First-principles data

- orthorhombic Hf1 Si4 Ti2 Zr1 in Pmmm: PET-MAD-S 1.6 (machine-learned potential) (remark: without LO-TO splitting) highest zone-center phonon 360 cm⁻¹
- tetragonal Cd1 O1 in P4₂/mnm: DFT (LDA) volume 16 Å³ per atom; vs experimental value: Cd1 O1 (Fm-3m): volume = 12.95 Å³/atom (diffraction)
- Mn3NiN in Pm-3m, -1.5% uniaxial strain along [001]: SevenNet-l3i5 (machine-learned potential) energy relative to the unstrained cell 1.009 meV/atom, uniaxial stress, positive in tension -2.119 GPa
- trigonal Mg3 S1 Se2 in P3m1: optB88-vdW calculated smallest direct gap 2.596 eV
- orthorhombic Co1 Ge1 Mg1 O4 in Imma, -0.5% biaxial strain in the (010) plane: MACE-MPA-0 (machine-learned potential) volume 11 Å³ per atom
- Eu2Cu2Cd in P4/mbm: PBE+U lattice constant a 7.756 Å, lattice constant c 4.236 Å
- cubic double perovskite Ba₂BiTaO₆, +3% uniaxial strain along [111]: PET-MAD-S 1.6 (machine-learned potential) volume 16 Å³ per atom
- Cd6S3Se2Te in P31m, -1.5% uniaxial strain along [1-100]: DFT-PBE energy relative to the unstrained cell 1.004 meV/atom, uniaxial stress, positive in tension -0.661 GPa
- trigonal Li2 O8 V3 Zn1 in P31c: PBE+U lattice constant a 5.903 Å, lattice constant c 9.792 Å
- rhombohedral Cr2 La1 O6 Y1 in R3: MACE-MPA-0 (machine-learned potential) lowest optical phonon at the zone centre (negative if imaginary) 101.3 cm⁻¹
- trigonal ordered Ge₀.₈₇₅Si₀.₁₂₅ in P3m1, -2.25% uniaxial strain along [11-20]: DFT (LDA) energy relative to the unstrained cell 5.269 meV/atom, uniaxial stress, positive in tension -3.512 GPa
- wurtzite BN, -1.2% uniaxial strain along [1-100]: revPBE hole mass (harmonic mean over directions) 0.692 m_e, energy relative to the unstrained cell 2.506 meV/atom, uniaxial stress, positive in tension -11.04 GPa
- ilmenite CdSnO₃, +1.6% uniaxial strain along [0001]: DFT-PBEsol mean transverse strain -0.379 %
- trigonal Se1 Sn3 Te2 in P-3m1, at 2 GPa: DFT-PBEsol change in volume -3.664 %
- bct Sn in I4/mmm: DFT-PBEsol bulk modulus 52 GPa; vs experimental value: bulk modulus = 56.65 GPa (body-centered tetragonal, high-pressure phase, extrapolated to zero pressure, diamond anvil XRD)
- WO3 in Im-3: DFT-PBE formation energy -2.1 eV per atom; vs experimental value: WO3 (monoclinic, P21/c): formation enthalpy = -842.7 kJ/mol (298 K)